Computed values

RPA, on RPBE's structures run on PtSc2Si3 (Amm2), (001) face, sites: 2 finished: ΔE_ads of CO at the RPA level = -1.27 eV
r2SCAN run on Pt8Co (I4/mmm), (301) face finished: ΔE_ads of undissociated H2S at the r²SCAN level = -0.91 eV
r2SCAN run on PdMgY4 (F-43m) finished: volume per atom = 27.9 Å³/atom
RPBE run on Mn5Co6Al (Cmmm), (010) surface finished: adsorption energy of intact N2 (RPBE) = -0.31 eV
r2SCAN run on Ir13Fe3 (Amm2) finished: current spin polarisation (positive for majority spin) = 0.00 %, smallest principal plasma frequency = 3.19 eV, largest plasma energy ħω_p along any direction = 3.33 eV, resistivity–mean free path product = 13.8 10⁻¹⁶ Ω m², resistivity × electron MFP, best axis = 13.0 10⁻¹⁶ Ω m², worst-axis ρλ product = 14.9 10⁻¹⁶ Ω m²
BEEF-vdW, on RPBE's structures run on Sc5Zr3N8 (R-3m), (01-12) surface finished: BEEF-vdW oxygen adsorption energy E_ads = -0.32 eV
r²SCAN+rVV10 run on In3Te2Se (I4/mmm) finished: volume per atom = 28.1 Å³/atom
r²SCAN+rVV10 run on rock salt lanthanum monosulfide finished: volume per atom = 25.2 Å³/atom [experimental value: volume 25.08 Å³/atom (diffraction)]
r2SCAN run on W5Nb4 (I4/mmm) finished: mean surface energy of the equilibrium morphology = 2.96 J m-2, flatness of the Wulff polyhedron = 1, equilibrium crystal shape (ECS) elongation = 1.05, degree of sphericity of the equilibrium crystal habit = 0.94, formation energy of a 5 nm nanoparticle = 0.352 eV/atom
r2SCAN run on Pd2Cu3 (R-3m) finished: density = 10.29 g/cm^3, decomposition energy (negative if stable) = 57 meV/atom, atomization energy per atom = 4.04 eV/atom, total density of states (TDOS) at EF = 0.43 per eV per atom
r2SCAN run on Mg2Sc2Y (Cmcm), (041) face finished: E_vac − EF = 3.24 eV
r2SCAN run on Ti4N (Cmmm), (110) surface, slab: large finished: r2SCAN-calculated chlorine adsorption energy ΔE_Cl = -3.02 eV, adsorption energy of OH calculated with the r²SCAN functional = -2.90 eV, E_ads(Cl) − E_ads(OH) (r²SCAN) = -0.118 eV
r²SCAN+rVV10 run on VBa2S4 (P21/m) finished: volume per atom = 27.0 Å³/atom
r2SCAN run on Mg4Hg (I4/m), (231) surface finished: surface energy per unit area = 0.66 J m-2
r²SCAN+rVV10 run on InSc2Se (P63/mmc), neutral selenium-site vacancy (V_Se), Se-rich finished: E_form = 4.75 eV
r2SCAN run on NbScC2 (R-3m), (10-14) face (remark: on (10−14), next to C and Sc) finished: r2SCAN activation energy for dissociation of adsorbed H2 = 0.66 eV, H2 dissociation barrier starting from the gas-phase molecule at the r2SCAN level = 0.523 eV, energy of the H2 dissociation transition state with the r2SCAN functional = 0.52 eV